First-principles data

At the HSE06 level, Au4CuSn3 (space group P-6m2) shows a DOS near EF (about ±0.4 eV) of 0.342 states/eV per atom.

At the LDA level, tellurium-site iodine (I_Te) in monoclinic Cs2PbTe2 (space group C2/c) (1 out of 12) shows a net spin magnetization integrated over the cell of 0.995 μ_B and a largest local spin magnetic moment μ_spin of 0.179 μ_B.

At the HISS level, the orthorhombic HfSi2C3(100) surface (space group Imm2) (8.0 Å thick film) shows an E_vac − E_VBM of 5.0 eV.

According to r²SCAN, Ga substituting for Co (9-fold site) in HfCoAl (space group P31m) (1 in 9) has a DOS near EF (about ±0.4 eV) of 0.584 states/eV per atom.

According to rev-vdW-DF2, a neutral gallium vacancy (V_Ga) (site 3 of 7) in triclinic InGa7TeSe7 (space group P1) (32-atom supercell) (remark: doubtful: the moment doesn't fit the electron count, so bands are partly filled on this k-mesh) has a net spin magnetization integrated over the cell of 0.578 μ_B and a largest local spin magnetic moment μ_spin of 0.137 μ_B.

According to vdW-DF3-opt1, Sb substituting for Zr in AlB2-type ZrB2 (space group P6/mmm) (12.5% Sb) has a DOS near EF (about ±0.4 eV) of 0.161 states/eV per atom.

At the LDA level, the cubic AuCu(110) surface (space group Pm-3m) (6.5 Å thick film) (remark: doubtful) shows a DOS near EF (about ±0.2 eV) of 0.311 states/eV per atom.

According to r²SCAN, germanium-site nickel (Ni_Ge) in CuAl2-type iron digermanide (1 out of 16) has a lattice constant a of 5.908 Å, a c-axis lattice parameter of 4.860 Å, an average nearest-neighbor distance at the 15-coordinate dopant site of 2.837 Å and a relative change in mean atomic volume of -1.617 %.

At the rVV10 level, sulfur-site arsenic (As_S) (site 4 of 4) in trigonal Hf2SnS4Se2 (space group P3m1) (1 out of 16) shows a substitution energy of 2.7 eV.

At the r2SCAN+rVV10 level, a neutral tellurium vacancy (V_Te) (next to 2 Hg, 1 Pb and 3 Sn) in triclinic Pb2Sn3HgTe6 (space group P-1) (36-atom supercell) shows a DOS near EF (about ±0.4 eV) of 0.282 states/eV per atom.

According to r²SCAN, the (110) surface of Rb2Co2NiS4 (space group Fmmm) (7.3 Å film) has a surface energy of 0.8 J m⁻².

When bulk ScVO4 (I41/amd) is measured, the optical gap is 3.49 eV (77 K, lowest band of the luminescence excitation spectrum). At the HSE06 level, the (010) surface of ScVO4 (space group P2/c) (5.2 Å film) shows a theoretical electronic band gap of 4.5 eV.

According to HSE06, a neutral Zn-on-Te antisite in BeZn2Se2Te (space group P3m1) (24-atom cell) has a theoretical max. energy gap near EF of 1.837 eV.

At the r²SCAN level, the monoclinic Ag2Cu2TeO6(010) surface (space group C2/m) (4.4 Å thick film) (remark: not the ground state) shows a largest local spin magnetic moment μ_spin of 0.541 μ_B.

At the HSE06 level, a neutral sulfur vacancy (V_S) (site 1 of 2) in trigonal TiMo3S2Te6 (space group P3m1) (36-atom supercell) shows a DOS near EF (about ±0.4 eV) of 0.245 states/eV per atom.

At the PBEsol+D3(BJ) level, the (0001) surface of Cu3In (space group P63/mmc) (4.3 Å film) shows an E_vac − EF of 4.5 eV.

According to MACE-MPA-0 (machine-learned potential), Mg5La2Sc (space group I4/mmm) (remark: without LO-TO splitting) has a maximum zone-center phonon frequency (no LO-TO splitting) of 226 1/cm.

At the HSE06 level, a (001) surface slab of CuSn2 (thickness: approx. 12 Å) shows a theoretical electronic band gap of 0.0 eV.

According to PET-OMat-S (machine-learned potential), indium-site cadmium (Cd_In) (site 1 of 4) in monoclinic In4Ga4P7As (space group Cm) (1 out of 12) has a substitution energy of 0.6 eV.

At the GAM level, K2MgSnS4 (space group I-42m) shows an incompressibility of 24 GPa.

At the MACE-MPA-0 (machine-learned potential) level, the (010) surface of SrSiO3 (space group Pna21) (5.6 Å film) shows a surface energy of 0.7 J m⁻².

According to LDA, neutral antisite selenium on the tellurium sublattice (Se_Te) (site 1 of 2) in triclinic InGa3TeSe3 (space group P1) (32-atom cell, μi = μi(pure element)) (remark: doubtful: it includes the strain energy of another functional's geometry) has an energy of formation of -0.4 eV.

At the PET-OMat-S (machine-learned potential) level, tetragonal Co2PtNi2 (space group I4/mmm) shows a polycrystalline shear modulus in the Voigt-Reuss-Hill approximation of 92.07 GPa, a Hill-averaged Young's modulus of 240.6 GPa, an elastic constant C11 of 367.8 GPa, an elastic constant C12 of 106.1 GPa, an elastic constant C13 of 165.8 GPa and an elastic constant C33 of 262.7 GPa.

At the MS1 level, neutral antisite gallium on the aluminum sublattice (Ga_Al) in tetragonal CaGa3Al (space group I4mm) (25-atom cell, μi = μi(pure element)) (remark: doubtful: it includes the strain energy of another functional's geometry) shows an energy of formation of -0.3 eV.